* orthorhombic O4Sn3Zn (Amm2): rVV10 harmonic mean of the directional hole effective masses 0.849 m_0
* ZrCo6Si6 (P6/mmm), +1.12% shear strain between [1-100] and [0001]: GFN1-xTB (tight binding) E(ε) − E(0) 0.389 meV/atom, shearing stress 0.860 GPa
* orthorhombic Ge5Si2Sn (Pmm2): PBEsol mean density of states in a window of roughly ±0.2 eV centred on EF 0.017 states/eV per atom
* LiCu2TaSeS3 (Imm2): sX-LDA calculated E_gap 2.54 eV
* C5H10N2Te2 (C2/c): r2SCAN+D3(BJ) cell volume per atom 10.8 Å³ per atom
* rhombohedral B2GaO6Sc (R-3): PET-OMat-S (machine-learned potential) lowest zone-centre optic mode frequency (negative when imaginary) 199.6 cm^-1
* orthorhombic Cu3Ir2Ni (Pmmm): rMS-RPBEl (remark: doubtful: it includes the strain energy of another functional's geometry) E_f 0.12 eV per atom
* KScSe2 (P4/mbm): AM05 calculated minimum direct band gap 0.821 eV
* orthorhombic GeOSr3 (Pnma): SG4 median photon energy hν for optical transitions 1.842 eV
* PbPdSe2O6 (C2/c), on the lattice of BaPdSe2O6: HSE06 ⟨dNN⟩ 1.819 Å, ⟨d⟩ from the Pb site to its 8 NNs 2.793 Å
* triclinic C32H22CuN8O4S4 (P1): rVV10 cell volume per atom 11.1 Å³ per atom; vs lab value: volume = 11.68 Å³/atom (293 K, diffraction)
* cubic double perovskite AlO6Sr2Ta: LDA harmonic mean of the directional hole effective masses 1.106 m_0
* triclinic Ag2HgSeSiTe3 (P1): r2SCAN calculated E_gap 0.59 eV
* Nb4Ga3 (P6/mmm): HSE12 cell volume per atom 16.2 Å³ per atom
* C2N2S3 (Pnma): GW (G0W0@r2SCAN) calculated minimum direct band gap 4.958 eV
* cubic Fe2MnSi (Fm-3m), +3% biaxial strain in the (001) plane, other dimensions held: HSE06 calculated E_gap 0.00 eV
* rhombohedral CaO8Rb2Se2 (R-3m), -1.5% biaxial strain in the (0001) plane: HSE06 calculated minimum direct band gap 6.051 eV, harmonic mean of the directional hole effective masses 5.850 m_0, E(ε) − E(0) 2.366 meV/atom, average in-plane stress (tensile positive) -1.394 GPa
* monoclinic KO8S2Sc (C2/m), on the lattice of ScAgS2O8: HSE06 photon energy at which the absorption coefficient reaches 10 μm⁻¹ 6.755 eV, R at 589 nm 5.415 %, 589 nm refractive index 1.607, extinction coefficient k at 589 nm 0.000, 193 nm refractive index 1.931, extinction coefficient k at 193 nm 0.011; vs lab value: unstrained KO8S2Sc (phase not stated): refractive index = 1.528 (single crystal, at 589 nm, in the basal plane, crystals regarded as uniaxial positive)
* monoclinic AuGeInS2Se2 (C2), +1.6% uniaxial strain along [100]: PET-OMat-S (machine-learned potential) cell volume per atom 25.8 Å³ per atom
* orthorhombic GePt2Sn (Pmmn): HSE06 calculated E_gap 0.00 eV
* monoclinic MgO4Zn3 (Cm): LAK calculated minimum direct band gap 2.029 eV; vs lab value: Mg0.25Zn0.75O (alloy, wurtzite, P63mc): band gap = 3.8 eV (film, 300 K, optical absorption)
* Au2SO3 (P21/c): SevenNet-0 (machine-learned potential) (remark: doubtful: it relaxed to a cell whose proportions differ from the given one's by over 8%) lowest zone-centre optic mode frequency (negative when imaginary) 27.28 cm^-1
* hexagonal B2Ir3U (P6/mmm): LDA net magnetization 0.30 μB per atom
* ScTa2Ga4 (I4/mmm), +0.75% biaxial strain in the (001) plane: SevenNet-l3i5 (machine-learned potential) cell volume per atom 18.0 Å³ per atom